Task: estimate the MVS result for a sheet of LiH2N in C2/c (3 layers).
Answer: calculated E_g (direct) 3.591 eV

Task: estimate the GGA-PBEsol result for the (001) surface of GaNbO4 in P2/c (4.9 Å film).
Answer: calculated E_g (direct) 2.615 eV

Task: estimate the HSE result for rh-indium sesquioxide(0001) (slab thickness = 9.7 Å).
Answer: calculated E_g (direct) 2.867 eV
Experimentally, bulk In2O3 (bixbyite, Ia-3) has an optical gap of 3.71 eV.

Task: estimate the OFR2 result for the (100) surface of TaAsO5 in P4/n (16.6 Å film).
Answer: calculated E_g (direct) 2.886 eV

Task: estimate the HSE result for a film with its surfaces parallel to the (100) planes of AgAlO2 (silver aluminum oxide) (thickness ≈ 11 Å).
Answer: calculated E_g (direct) 2.220 eV

Task: estimate the GGA-PBEsol result for orthorhombic Cd2MgS3(100) in Cmc21 (slab thickness = 6.1 Å).
Answer: calculated E_g (direct) 2.489 eV

Task: estimate the GGA-PBEsol result for monoclinic indium niobate(010) (slab thickness = 17.4 Å).
Answer: calculated E_g (direct) 3.256 eV

Task: estimate the HSE result for monoclinic As2BK3(110) in C2/c (slab thickness = 6.3 Å).
Answer: calculated E_g (direct) 1.901 eV

Task: estimate the HSE result for tetragonal GeSc2Te4(100) in I-4m2 (slab thickness = 8.7 Å).
Answer: calculated E_g (direct) 1.172 eV

Q: What does HSE give for orthorhombic MgPb2S3(001) in Immm (slab thickness = 12.2 Å)?
A: The calculated E_g (direct) is 1.942 eV.

Q: What does DFT-LDA give for a 2D sheet of rhombohedral GeSe (germanium monoselenide) in R-3m (1 ML)?
A: The calculated E_g (direct) is 2.529 eV.
In the lab, GeSe (Pnma) shows a smallest direct gap of 1.52 eV (nanostructure, 4 layers, diffuse reflectance).

Q: What does HISS give for orthorhombic CuK2NbSe4(010) in Fddd (slab thickness = 16.7 Å)?
A: The calculated E_g (direct) is 2.455 eV.

Q: What does HISS give for trigonal Cl6KLiPd(11-20) in P312 (slab thickness = 9.4 Å)?
A: The calculated E_g (direct) is 1.037 eV.

Q: What does HSE give for hexagonal H6HfK2(10-10) in P-62m (slab thickness = 10.9 Å)?
A: The calculated E_g (direct) is 4.014 eV.

Q: What does WC give for the (100) surface of Pb4S3Se in Pmmn (4.2 Å film)?
A: The calculated E_g (direct) is 1.738 eV.

Task: estimate the DFT-LDA result for orthorhombic Cu2GeS2Se2Zn(110) in Pmn21 (slab thickness = 10.0 Å).
Answer: calculated E_g (direct) 0.945 eV
Experimentally, Cu2GeS2Se2Zn (alloy, I-4) has a band gap of 1.69 eV (film, external quantum efficiency edge).

Q: What does mTASK give for a 2D sheet of monoclinic ordered GaTe0.25Se0.25S0.5 in Pm (1 ML)?
A: The calculated E_g (direct) is 2.701 eV.

Q: What does r²SCAN+D4 give for rhombohedral ordered Ga0.75Al0.25N(11-20) in R3m (slab thickness = 7.9 Å)?
A: The calculated E_g (direct) is 2.119 eV.
When Ga0.75Al0.25N (alloy, P63mc) is measured, the band gap is 3.95 eV (film, 106 nm, 300 K, spectroscopic ellipsometry).

Q: What does HSE give for tetragonal HfMgPt2Sb2(110) in I-42d (slab thickness = 4.5 Å)?
A: The calculated E_g (direct) is 0.523 eV.

Task: estimate the HSE result for tetragonal ordered Ba0.5Sr0.5Te(110) in P4/mmm (slab thickness = 6.8 Å).
Answer: calculated E_g (direct) 2.660 eV

Task: estimate the HISS+SOC result for BaCuSeF in P4/nmm.
Answer: calculated E_g (direct) 2.928 eV
When it is measured, the band gap is 3.0 eV (P4/nmm, 298 K, bulk, undoped).

Q: What does HISS give for monoclinic CaRb2Se4Zn2(010) in C2/m (slab thickness = 6.2 Å)?
A: The calculated E_g (direct) is 1.598 eV.

Q: What does r²SCAN give for monoclinic ordered Mg0.25Cd0.75S0.75Se0.25(010) in Cm (slab thickness = 4.1 Å)?
A: The calculated E_g (direct) is 2.802 eV.

Task: estimate the HSE result for BaCF in C2/m.
Answer: calculated E_g (direct) 4.805 eV